Simulation summary

Calculations on pyrite-type manganese disulfide with PBE+D3 yield a volume per atom of 13.6 Å³ per atom. When it is measured, the volume is 18.76 Å³/atom (diffraction). With BLYP, we obtain for CdCl2-type cobalt chloride (remark: it relaxed far from the starting structure) an E<sub>f</sub> of -0.67 eV/atom. In the lab, it shows a formation enthalpy of -77.8 kcal/mol (298 K). With r2SCAN+rVV10, we obtain for monoclinic potassium lutetium tungstate [C2/c] (remark: the highest polar mode's) a transverse optical phonon frequency at the Γ point of 930 cm⁻¹. Calculations on LiH [Fm-3m] with r2SCAN0 yield a volume per atom of 8.0 Å³ per atom. Experiment gives LiH (Fm-3m) a volume of 8.45 Å³/atom (diffraction). Calculations on pyrite-type osmium disulfide [Pa-3] with B3LYP yield a lattice parameter along the a axis of 5.705 Å. Experimentally, OsS2 (Pa-3) has a = 5.64 Å (C2 pyrite). Calculations on orthorhombic chromium(III) oxychloride [Pmmn] with vdW-DF2 yield an E<sub>f</sub> of -1.90 eV/atom. Measurements on it find a formation enthalpy of -139 kcal/mol. With rev-vdW-DF2, we obtain for covellite CuS [P63/mmc] a theoretical bandgap of 0.00 eV. Calculations on rock-salt RbCl [Fm-3m] with r2SCAN+rVV10 yield a cohesion energy of 3.35 eV/atom. In the lab, RbCl (Fm-3m) shows a cohesive energy of 3.17 eV per atom (NaCl structure). Calculations on Heusler Rh<sub>2</sub>MnGe [Fm-3m] with AM05 yield a volume per atom of 13.3 Å³ per atom. Calculations on alpha-lithium nitride (structure from r2SCAN relaxation) with LC-ωPBE yield a theoretical bandgap of 6.68 eV. Experiment gives it a band gap of 2.18 eV (hexagonal alpha-Li3N, single crystal, optical measurement). Calculations on orthorhombic nickel orthovanadate [Cmce] with r2SCAN+U yield a stiffness matrix element C33 of 237 GPa, a stiffness matrix element C44 of 64.5 GPa and a stiffness matrix element C66 of 68.8 GPa. With r2SCAN, at 300 K with vibrations, we obtain for cubic barium stannate [Pm-3m] a volume per atom of 14.3 Å³ per atom. Experimentally, BaSnO3 (Pm-3m) has a volume of 13.87 Å³/atom (diffraction).